Calculations on RuCu9Al2 [No. 164] (pressurized to 10 GPa) with r2SCAN yield a DOS within ~0.4 eV of EF of 0.434 states/eV per atom.
With r2SCAN, we obtain for ordered Ta0.5Nb0.5C [No. 123] (pressurized to 10 GPa) a ΔV/V of -2.857 %.
With r2SCAN, we obtain for TiMoAl4 [No. 13] a mean first-shell distance at the Al site of 2.877 Å.
With PBE, we obtain for LiAlTi2O6 [No. 25] (pressurized to 9 GPa) an a-axis lattice constant of 3.166 Å, a unit-cell edge length b of 8.599 Å, a unit cell dimension c of 3.856 Å, a mass density of 3.570 g/cm^3, an average distance from each atom to its closest neighbor of 1.826 Å and a minimum first-shell distance around Ti of 1.745 Å.
Calculations on CsLiCrO4 [F-43m] (+3% biaxial strain in the (111) plane) with PBEsol (remark: without LO-TO splitting) yield a highest Γ-point phonon frequency of 939 1/cm.
With PBEsol, we obtain for Ba3FeN3 [No. 176] ((0001) plane strained biaxially by -4.5%) an ε⊥ (normal to the (0001) plane) of 3.174 %.
Calculations on Sr3HfMn2O9 [No. 99] ((001) plane strained biaxially by -1.5%) with r2SCAN yield an a-axis lattice constant of 3.890 Å, a unit cell dimension c of 11.79 Å, a mass density of 6.472 g/cm^3, an average distance from each atom to its closest neighbor of 2.056 Å, a minimum first-shell distance around Sr of 2.608 Å and a maximum first-shell Sr–neighbour separation r_max of 3.067 Å.
Calculations on Pt3Zn3In2 [No. 25] with PET-OMAD-S (machine-learned potential) yield a mean atomic volume of 16.1 Å^3/atom.
Calculations on vacancy-ordered double perovskite Cs2PtCl6 [Fm-3m] (+1% uniaxial strain along [111], other dimensions held) with WC yield an electron effective mass m* of 0.90 m0.
Calculations on ordered Zn0.25Hg0.75Se [No. 215] with Stillinger-Weber (force field) yield a shear modulus (VRH average) of 21.08 GPa, an E_VRH of 56.13 GPa, an elastic stiffness coefficient c11 of 77.01 GPa, an elastic stiffness coefficient c12 of 44.69 GPa, an elastic stiffness coefficient c44 of 25.19 GPa and a Poisson's ratio (Hill) of 0.331.
Experiment gives SiO2 (P3221) a volume of 12.56 Å³/atom (diffraction). Calculations on low quartz (silica) with Tersoff (force field) yield a mean atomic volume of 13.7 Å^3/atom.
With MEAM (force field), we obtain for TiAl2 [Cmmm] (remark: without LO-TO splitting) a highest Γ-point phonon frequency of 376 1/cm.
Calculations on Sn4SSeTe2 [No. 10] with PET-OMat-S (machine-learned potential) yield a lowest optical phonon frequency at Γ (imaginary shown as negative) of -55.61 1/cm.
Calculations on Ti2CoPtSi2 [No. 11] (under uniaxial strain of +2.4% in the [100] direction) with SevenNet-0 (machine-learned potential) yield a mean atomic volume of 14.1 Å^3/atom.
Calculations on NaHSO4 [P21/c] with r2SCAN yield a calculated electronic band gap of 6.54 eV.
Calculations on Hf3W3Sb2 [R32] with PBEsol yield a DOS within ~0.2 eV of EF of 0.438 states/eV per atom.